First-principles data

IrGa<sub>2</sub> (space group Fm-3m, cubic) was studied in SevenNet-0 (machine-learned potential), where its volume equals 17.5 Å³ per atom. Experiment gives IrGa2 (Cmcm) a volume of 15.32 Å³/atom (diffraction).